DFT results

With WC, we obtain for MoNbN2 (P-6m2) (at 10 GPa) a density of states within about 0.2 eV of the Fermi level of 0.365 states/eV per atom.
Calculations on InBNP (P-6m2) (on the lattice of GaBNP) with rev-vdW-DF2 yield a density of states within about 0.2 eV of the Fermi level of 0.353 states/eV per atom.
Calculations on Fe4N (Pm-3m) with revPBE yield a magnetic moment of 1.75 μB per atom. In experiments on it, the saturation moment per atom is 1.8 μB (γ', 0 K).
With LDA, we obtain for ZnS (P63/mmc) a calculated smallest direct gap of 2.035 eV. When ZnS (sphalerite, F-43m) is measured, the band gap is 3.8 eV (p-type).
Calculations on GaTi3N4 (Pm-3m) with rSCAN yield a density of states within about 0.2 eV of the Fermi level of 0.430 states/eV per atom.
Calculations on W3Nb2C2N3 (P-6m2) (+2% (0001) biaxial strain, out-of-plane dimension fixed) with r2SCAN yield a calculated band gap of 0.00 eV.
With LDA, we obtain for AlIn5As6 (P3m1) (-1.5% (0001) biaxial strain) a volume of 26.1 Å³ per atom.
Calculations on Hf2InCsO6 (P4/mmm) with MACE-MPA-0 (machine-learned potential) yield a lowest optical phonon at the zone centre (negative if imaginary) of -106.3 cm⁻¹.
With LDA, we obtain for ordered Zr0.5Ti0.5Cu (Cm) a magnetic moment of 0.00 μB per atom.
Calculations on V2AgLaO6 (P4/mmm) (at 4 GPa) with PBE (remark: doubtful) yield a spin polarisation near the Fermi level of 75.32 %.
With PBEsol, we obtain for NbCoAl (Amm2) (-1% uniaxial strain along [010]) a volume of 13.6 Å³ per atom.
Calculations on 1T-HfS2 (P-3m1) (-1% biaxial strain in the (0001) plane) with GW (G₀W₀@PBE) yield a calculated smallest direct gap of 2.709 eV.
With SevenNet-0 (machine-learned potential), we obtain for CoMgO3 (R-3) a shear modulus (Hill average) of 45.97 GPa, a Young's modulus (Hill average) of 122.3 GPa, an elastic constant C11 of 191.5 GPa, an elastic constant C12 of 97.06 GPa, an elastic constant C13 of 77.53 GPa and an elastic constant C33 of 193.4 GPa.
With revPBE, we obtain for MoZrNb2O8 (Pmm2) (uniaxial strain ε = +3% along [010]) a calculated band gap of 0.00 eV.
Calculations on Zr2NO (R-3m) (at 5 GPa) with SevenNet-l3i5 (machine-learned potential) yield a volume of 12.1 Å³ per atom.
Calculations on PtPdNi2Si4 (Pm) with PW91 yield a density of states within about 0.2 eV of the Fermi level of 0.274 states/eV per atom.
Calculations on α-MoGe2 (uniaxial strain ε = +3% along [001]) with r²SCAN+rVV10 yield a density of states within about 0.4 eV of the Fermi level of 0.137 states/eV per atom.
Calculations on Al2GaP3 (Cmc21) (ordered Cmc21 structure with 33% unlike-atom pairs) with MACE-MPA-0 (machine-learned potential) yield an energy relative to the Cm order of 0.662 meV/atom.
With PET-OMat-S (machine-learned potential), we obtain for AlAgPtRu (P42/mmc) a volume of 15.2 Å³ per atom.
Calculations on Cd2MgSe3 (P3m1) (ordered P3m1 structure with 17% unlike-atom pairs) with rSCAN yield a calculated smallest direct gap of 1.339 eV.
With PBE, we obtain for AgLiF2 (R-3m) (uniaxial strain ε = -3% along [1-100]) (remark: without LO-TO splitting) a highest zone-center phonon of 460 cm⁻¹.
Calculations on In2Sc5N7 (C2/m) (ordered C2/m structure with 33% unlike-atom pairs) with PBE yield a volume of 11.9 Å³ per atom.
With CHGNet 0.3.0+D3(BJ) (machine-learned potential), we obtain for rhombohedral AlLaO3 (R-3c) (+1% (11-20) biaxial strain) a volume of 11.0 Å³ per atom. In experiments on unstrained AlLaO3 (R-3c), the volume is 11.05 Å³/atom (diffraction).
With PET-OMAD-S (machine-learned potential), we obtain for Al2GaInP4 (P-42m) (uniaxial strain ε = -1.2% along [001]) a volume of 21.4 Å³ per atom.
Calculations on B3 AlP (uniaxial strain ε = +1.5% along [001]) with PBE yield a volume of 21.0 Å³ per atom.
Calculations on Cd3SeTe2 (C222) (-4.5% (100) biaxial strain, out-of-plane dimension fixed) with MACE-MPA-0 (machine-learned potential) yield an energy relative to the unstrained cell of 44.22 meV/atom and a mean in-plane stress, positive in tension of -5.755 GPa.
Calculations on CrSr2N3 (P-1) (at 3 GPa) with PET-OMat-S (machine-learned potential) yield a volume of 15.3 Å³ per atom. When CrSr2N3 (P-1) at ambient pressure is measured, the volume is 15.60 Å³/atom (173 K, diffraction).
Calculations on hexagonal close-packed Li with PBEsol (remark: doubtful: the k-mesh, or the interpolation on it, may be too coarse) yield a mean distance to the nearest neighbour of 3.026 Å, a lattice constant a of 3.026 Å and a lattice constant c of 5.066 Å. Experiment gives it a = 3.111 Å (alpha, hcp (Mg type), below 72 K).
Calculations on MoSnMn2O7 (Cm) (+1% (001) biaxial strain) with MACE-MPA-0 (machine-learned potential) (remark: doubtful: it relaxed to a cell whose proportions differ from the given one's by over 8%) yield an energy relative to the unstrained cell of 1.149 meV/atom and a mean in-plane stress, positive in tension of 1.302 GPa.
With GFN1-xTB (tight binding), we obtain for zinc-blende SiGe (F-43m) a volume of 23.1 Å³ per atom.
Calculations on AlScZnO4 (Imma) with MACE-MPA-0+D3(BJ) (machine-learned potential) yield a volume of 10.8 Å³ per atom.
Calculations on a sheet of Sn4N4Cl3Br (on the lattice of Ti4N4Cl3Br) with HSE06 yield a calculated smallest direct gap of 2.640 eV.